Computed values

[r2SCAN+rVV10] Na2Mg(SO3)2·2H2O (space group P-1): modulus of elasticity in shear = 18 GPa, tensile modulus = 46 GPa
[DFT-r2SCAN] Tb2Pd5Ge2 (space group P4/mmm): modulus of elasticity in shear = 48 GPa, tensile modulus = 129 GPa
[r2SCAN+U] Sr2Ca2MnFe3O12 (space group Pm): calculated density = 5.05 g cm⁻³, decomposition energy ΔEd (compound minus competing phases) = 26 meV/atom, electronic density of states at the Fermi level N(EF) = 0.11 per eV per atom
[a fit to the RPA's screening (on r2SCAN's bands)] Ag3Cu3P2S8 (space group P1): inverse screening length = 1.30 Å⁻¹
[DFT-r2SCAN] 2H-YCuO2 (space group P63/mmc): depth of the electron polaron state below the conduction band minimum = 2.15 eV, self-trapping energy of the electron polaron = 0.81 eV, Y-centered electron polaron level depth = 0.00 eV
[DFT-r2SCAN] LuNbC2 (space group R-3m): modulus of elasticity in shear = 171 GPa, tensile modulus = 408 GPa
[DFT-r2SCAN] zinc orthosilicate (Zn2SiO4) (space group Pbca), interstitial chlorine atom (Cl_i) (remark: with the framework broken): binding energy of an extra chlorine atom to the host lattice = -2.99 eV
[r2SCAN+rVV10] ScVGe (space group I4/mmm), non-spin-polarized: formation enthalpy = -0.66 eV/atom
[the study of adsorption in HSE06 (starting from r2SCAN's structures)] Dy4NiRh3 (space group Pmmm), (001) slab: oxygen adsorption energy calculated with the HSE06 hybrid functional = -2.11 eV, nitrogen adsorption energy calculated with the HSE06 hybrid functional = -1.69 eV, nitrogen adsorption energy minus oxygen adsorption energy with the HSE06 hybrid functional = 0.418 eV
[DFT-r2SCAN] Zr7N8 (space group P-1), interstitial carbon atom (C_i): binding energy of an extra carbon atom to the host lattice = -3.36 eV, effective volume of one added carbon atom = 7.3 Å3, ΔM_tot of the cell on adding one C atom = 0.00 μ_B
[DFT-r2SCAN] Ni7Pd (space group Fm-3m): net spin moment = 0.70 μB/atom
[DFT-r2SCAN] GdSnSbO6 (space group P312) (remark: the magnetic order is undecided): net spin moment = 0.78 μB/atom
[DFT-r2SCAN] Sc6O (space group P-31m): elongation of the Wulff polyhedron = 1.11, equilibrium morphology flatness = 1, percentage of total facet area from the dominant form in the equilibrium morphology = 38 %, average surface energy of the equilibrium crystal shape = 1.276 J/m², formation energy of a 5-nanometer particle = -0.690 eV/atom, equilibrium morphology sphericity = 0.95
[DFT-r2SCAN] AgAuSe (space group Cmcm): volume per atom = 23.8 Å^3/atom
[DFT-r2SCAN] In8W(PF6)7F6 (space group P-1): volume per atom = 15.3 Å^3/atom
[DFT-r2SCAN] Ti3CAs (space group Cmcm): formation enthalpy = -1.03 eV/atom
[HSEsol] Al32Sb16AsP15 (space group I-4): formation enthalpy = -0.45 eV/atom
[DFT-r2SCAN] LiSrPd2As2 (space group P-3m1), (11-22) slab: specific surface energy = 0.83 J/m²
[DFT-r2SCAN] barium metaantimonate (BaSb2O6) (space group P-31m): calculated density = 5.54 g cm⁻³, decomposition energy ΔEd (compound minus competing phases) = -156 meV/atom, cohesion energy = 4.73 eV/atom
[DFT-r2SCAN] Nd2Au2Zn15 (space group R-3m), (01-12) slab: specific surface energy = 1.22 J/m²
[DD-r2SCANH with spin-orbit coupling] uzonite (tetraarsenic pentasulfide): computed electronic band gap = 2.93 eV
[DFT-r2SCAN] theta-aluminum(III) oxide (space group C2/m): volume per atom = 9.4 Å^3/atom; vs observed: volume 9.37 Å³/atom (diffraction)
[DFT-r2SCAN] Ni3Ge4 (space group C2/m): net spin moment = 0.00 μB/atom
[DFT-r2SCAN] Mn6RhPt (space group P4/mmm): largest atomic magnetic moment = 3.92 μ_B, volume magnetization μ0M = 0.73 T, abs(P(EF)) = 43 %, energetic preference for ferromagnetism over the lowest-lying alternative ordering = -249 meV per magnetic atom; vs observed: Mn6RhPt (alloy, Pm-3m): ordered moment 3.5 μB (for Mn, 77 K, neutron powder diffraction)
[HSEsol] Ag8Al7RhTe16 (space group I-4): formation enthalpy = -0.39 eV/atom
[DFT-r2SCAN] Pd5PbSe2 (space group I4/mmm), (001) slab: specific surface energy = 0.09 J/m²
[DFT-HSE06] tetrabasic lead sulfate (Pb5O4(SO4)): volume per atom = 18.9 Å^3/atom; vs observed: volume 17.52 Å³/atom (diffraction)
[the study of a defect (r2SCAN, along one configuration coordinate)] beta-Ga2O3 (space group C2/m), Mn on Ga's site: FWHM of the defect emission band at 300 K = 0.67 eV, defect electron-phonon coupling strength (Huang-Rhys S) = 16.5
[DFT-HSE06] CdGaAsS (space group R3m): computed electronic band gap = 1.46 eV
[DFT-r2SCAN] HfPtZn2 (space group Cmcm): surface energy of the most stable facet and termination = 1.21 J/m²
[DFT-r2SCAN] Ba4SrHf5O15 (space group R-3m), neutral oxygen vacancy defect (VO), O-rich conditions: defect formation enthalpy ΔHf = 7.01 eV
[DFT-r2SCAN] Y8MnSc18N27 (space group C2/m), (111) slab (remark: may be polar): specific surface energy = 1.62 J/m²